First-principles data

tetragonal Rb2MoF4Br2 (I4/mmm, tetragonal) by r2SCAN (remark: doubtful: two programs disagree under PBEsol) => lattice constant c 8.985 Å
α-Ti (P63/mmc), -2.4% biaxial strain in the (10-10) plane by r2SCAN => lattice constant c 4.523 Å, density 4.714 g/cm³, mean distance to the nearest neighbour 2.798 Å, shortest distance from Ti to its first shell of neighbours 2.798 Å, longest distance from Ti to its first shell of neighbours 2.970 Å, strain normal to the (10-10) plane 2.325 % [observed: unstrained Ti (P63/mmc): a = 2.95, c = 4.72 Å; unstrained Ti (α, hexagonal, P63/mmc): density = 4.5 g/cm³]
tetragonal LaAgTe (P4/nmm, tetragonal), ε_[100] = -0.75%, uniaxial by r2SCAN => lattice constant c 8.980 Å, density 6.983 g/cm³, mean distance to the nearest neighbour 3.210 Å, shortest distance from La to its first shell of neighbours 3.241 Å, longest distance from La to its first shell of neighbours 3.349 Å, mean transverse strain 0.291 %
tetragonal ordered Mg0.5Cd0.5GeAs2 (I-4, tetragonal), ε_[100] = +2%, uniaxial by HSE06 => lattice constant c 11.11 Å, density 4.800 g/cm³, mean distance to the nearest neighbour 2.493 Å, shortest distance from Mg to its first shell of neighbours 2.624 Å, longest distance from Mg to its first shell of neighbours 2.626 Å, mean transverse strain -0.688 %
rhombohedral BaCaAsBr (R-3m, rhombohedral) by r2SCAN (remark: doubtful: two programs disagree under PBEsol) => lattice constant c 38.92 Å
rhombohedral CaGeF6 (R-3, rhombohedral) by r2SCAN => lattice constant c 14.17 Å, density 3.284 g/cm³, mean distance to the nearest neighbour 1.857 Å, shortest distance from Ca to another atom 2.259 Å [observed: c = 13.98 Å (LiSbF6 type)]
Nb2MoO8 (Cmm2) by r2SCAN (remark: doubtful: two programs disagree under PBEsol) => lattice constant c 3.964 Å
orthorhombic PbSnS2 (Pmmn, orthorhombic) by r2SCAN (remark: doubtful) => lattice constant c 8.596 Å
Cs2WO2S2 (C2/c), -1.5% biaxial strain in the (001) plane by r2SCAN (remark: doubtful: two programs disagree under PBEsol) => lattice constant c 10.15 Å
rhombohedral BiInS2 (R3m, rhombohedral) by PBEsol (remark: doubtful) => lattice constant c 22.39 Å
rhombohedral K2TlAsCl6 (R3, rhombohedral), biaxially strained by +1.6% in the (11-20) plane by HSE06 => lattice constant c 19.82 Å, density 2.880 g/cm³, mean distance to the nearest neighbour 2.687 Å, shortest distance from As to its first shell of neighbours 2.435 Å, longest distance from As to its first shell of neighbours 2.602 Å
orthorhombic Au3Li (Fmmm, orthorhombic) by r2SCAN (remark: doubtful: two programs disagree under PBEsol) => lattice constant c 8.342 Å
tetragonal Ir5Al4Ge (P4/mmm, tetragonal), ε_[110] = -2%, uniaxial by PBEsol (remark: doubtful: the k-mesh, or the interpolation on it, may be too coarse) => lattice constant c 16.12 Å, mean transverse strain 0.834 %
Ca2Co3Au (R-3m), +2% biaxial strain in the (10-10) plane by r2SCAN => lattice constant c 14.21 Å, density 7.149 g/cm³, mean distance to the nearest neighbour 2.706 Å, shortest distance from Co to its first shell of neighbours 2.514 Å, longest distance from Co to its first shell of neighbours 3.393 Å, strain normal to the (10-10) plane -1.329 %
TaAu (P4/nmm), +1.2% uniaxial strain along [100] by r2SCAN => lattice constant c 8.464 Å, density 17.75 g/cm³, mean distance to the nearest neighbour 2.870 Å, shortest distance from Au to its first shell of neighbours 2.870 Å, longest distance from Au to its first shell of neighbours 2.998 Å, mean transverse strain -0.376 %
hexagonal LaCu2Ga3 (P6/mmm, hexagonal), biaxially strained by +0.8% in the (10-10) plane by r2SCAN => lattice constant c 4.136 Å, density 7.540 g/cm³, mean distance to the nearest neighbour 2.673 Å, shortest distance from Cu to its first shell of neighbours 2.575 Å, longest distance from Cu to its first shell of neighbours 2.598 Å, strain normal to the (10-10) plane -0.619 %
D1a WNi4, ε_[100] = -2%, uniaxial by r2SCAN => lattice constant c 3.548 Å, density 12.30 g/cm³, mean distance to the nearest neighbour 2.492 Å, shortest distance from Ni to its first shell of neighbours 2.488 Å, longest distance from Ni to its first shell of neighbours 2.544 Å, mean transverse strain 0.786 % [observed: unstrained WNi4 (β, D1a MoNi4-type, I4/m): a = 5.73, c = 3.533 Å]
trigonal Pb2SnSSe2 (P-3m1, trigonal), biaxially strained by -2% in the (10-10) plane by r2SCAN => lattice constant c 10.29 Å, density 7.362 g/cm³, mean distance to the nearest neighbour 2.973 Å, shortest distance from Sn to its first shell of neighbours 2.983 Å, longest distance from Sn to its first shell of neighbours 3.008 Å, strain normal to the (10-10) plane 1.807 %
tetragonal Y3Au2In (P4/mmm, tetragonal), biaxially strained by -1% in the (100) plane by r2SCAN => lattice constant c 11.05 Å, density 8.919 g/cm³, mean distance to the nearest neighbour 3.107 Å, shortest distance from Au to its first shell of neighbours 3.063 Å, longest distance from Au to its first shell of neighbours 3.141 Å, strain normal to the (100) plane 1.132 %
trigonal BaIrSiO6 (P312, trigonal), ε_[11-20] = +2%, uniaxial by r2SCAN => lattice constant c 5.780 Å, density 6.011 g/cm³, mean distance to the nearest neighbour 1.908 Å, shortest distance from O to its first shell of neighbours 1.791 Å, longest distance from O to its first shell of neighbours 1.942 Å, mean transverse strain -0.693 %
rhombohedral Sb (R-3m, rhombohedral), biaxially strained by -1.5% in the (10-10) plane by r2SCAN => lattice constant c 11.45 Å, density 6.513 g/cm³, mean distance to the nearest neighbour 2.905 Å, shortest distance from Sb to its first shell of neighbours 2.905 Å, longest distance from Sb to its first shell of neighbours 3.420 Å, strain normal to the (10-10) plane 1.298 % [observed: unstrained Sb (arsenic structure, R-3m): a = 4.31, c = 11.279 Å (299 K, X-ray diffraction); unstrained Sb (α, R-3m): density = 6684 kg/m³ (293 K)]
rutile SnO2, ε_[100] = +2.4%, uniaxial by r2SCAN => lattice constant c 3.190 Å, density 6.862 g/cm³, mean distance to the nearest neighbour 2.066 Å, shortest distance from Sn to its first shell of neighbours 2.066 Å, longest distance from Sn to its first shell of neighbours 2.070 Å, mean transverse strain -0.891 % [observed: unstrained SnO2 (P42/mnm): density = 6.95 g/cm³ (298 K); unstrained SnO2 (rutile, P42/mnm): a = 4.737, c = 3.186 Å (298 K)]
MgGeN2 (R-3m), +3% biaxial strain in the (10-10) plane by r2SCAN => lattice constant c 15.31 Å, density 5.260 g/cm³, mean distance to the nearest neighbour 2.054 Å, shortest distance from Ge to its first shell of neighbours 2.006 Å, longest distance from Ge to its first shell of neighbours 2.088 Å, strain normal to the (10-10) plane -1.106 % [observed: unstrained MgGeN2 (Pna21): density = 4.41 g/cm³ (X-ray density, X-ray powder diffraction)]
rhombohedral Hf3Ge3N8 (R-3m, rhombohedral), biaxially strained by -3% in the (11-20) plane by r2SCAN => lattice constant c 14.88 Å, density 9.075 g/cm³, mean distance to the nearest neighbour 1.997 Å, shortest distance from Hf to its first shell of neighbours 1.979 Å, longest distance from Hf to its first shell of neighbours 2.136 Å, strain normal to the (11-20) plane 3.054 %
trigonal ordered Sn0.75Ge0.25S0.5Se1.5 (P3m1, trigonal), ε_[1-100] = +2.4%, uniaxial by r2SCAN+D3(BJ) => lattice constant c 24.34 Å, density 5.379 g/cm³, mean distance to the nearest neighbour 2.628 Å, shortest distance from Sn to its first shell of neighbours 2.590 Å, longest distance from Sn to its first shell of neighbours 2.715 Å, mean transverse strain -0.667 %
tetragonal ordered Ge0.25Si0.75 (I-42d, tetragonal), ε_[100] = +1.5%, uniaxial by HSE06 => lattice constant c 10.95 Å, density 3.120 g/cm³, mean distance to the nearest neighbour 2.373 Å, shortest distance from Ge to its first shell of neighbours 2.408 Å, longest distance from Ge to its first shell of neighbours 2.408 Å, mean transverse strain -0.388 %
trigonal GaBP2 (P3m1, trigonal), biaxially strained by +1.6% in the (10-10) plane by r2SCAN => lattice constant c 6.015 Å, density 3.658 g/cm³, mean distance to the nearest neighbour 2.094 Å, shortest distance from P to its first shell of neighbours 2.002 Å, longest distance from P to its first shell of neighbours 2.378 Å, strain normal to the (10-10) plane -0.622 %
rhombohedral PbSnO3 (R3m, rhombohedral) by r2SCAN (remark: doubtful: two programs disagree under PBEsol) => lattice constant c 7.143 Å
CuC2N3 (Cmcm), -1% biaxial strain in the (001) plane by HSE06+D3 (remark: doubtful: two programs disagree under rVV10) => lattice constant c 15.67 Å [observed: CuC2N3 (Cmcm): a = 3.563, b = 6.111, c = 15.259 Å (293 K, powder X-ray diffraction, on the paper's own axes)]
monoclinic LiTeO3F (C2/m, monoclinic) by r2SCAN+D3(BJ) (remark: doubtful: two programs disagree under rVV10) => lattice constant c 4.472 Å
rhombohedral ordered Mg0.5Cd0.5S (R-3m, rhombohedral) by PBEsol (remark: doubtful) => lattice constant c 21.41 Å, mean distance from the Cd site to its 2 nearest neighbours 2.309 Å
trigonal BaMnWO6 (P312, trigonal), ε_[11-20] = -1%, uniaxial by HSE06 => lattice constant c 5.755 Å, density 6.085 g/cm³, mean distance to the nearest neighbour 1.980 Å, shortest distance from Ba to its first shell of neighbours 2.683 Å, longest distance from Ba to its first shell of neighbours 2.691 Å, mean transverse strain 0.351 %